Simulation summary

| crystal | symmetry | system | measured | functional | average volume per atom [Å³/atom] |
|---|---|---|---|---|---|
| Na2TeO3 | Pma2 | -0.75% uniaxial strain along [100] | unstrained Na2TeO3 (P21/c): volume = 14.67 Å³/atom (diffraction) | DFT (PBEsol) | 15.7 |
| Mg3Al2O6 | R3m | at 12 GPa | - | rigid-ion Morse (force field) | 9.9 |
| hexagonal BaI2 | - | - | BaI2 (Pnma): volume = 42.18 Å³/atom (diffraction) | PBEsol+D3(BJ) | 38.3 |
| YGa2AlN4 | Pm | -1.6% uniaxial strain along [100] | - | DFT (PBEsol) | 12.5 |
| HfVSSe3 | P3m1 | +0.5% uniaxial strain along [1-100] | - | PBE+D3(BJ) | 21.0 |
| Zr3Mo2AlN6 | P3m1 | - | - | DFT (PBEsol) | 10.7 |
| trigonal Se | P3_221 | at 2 GPa | Se (P3121) at ambient pressure: volume = 27.26 Å³/atom (diffraction) | PET-MAD-S 1.6+D3(BJ) (machine-learned potential) | 24.5 |
| SrCaO2 | P4/mmm | - | - | PET-OMat-S (machine-learned potential) | 16.0 |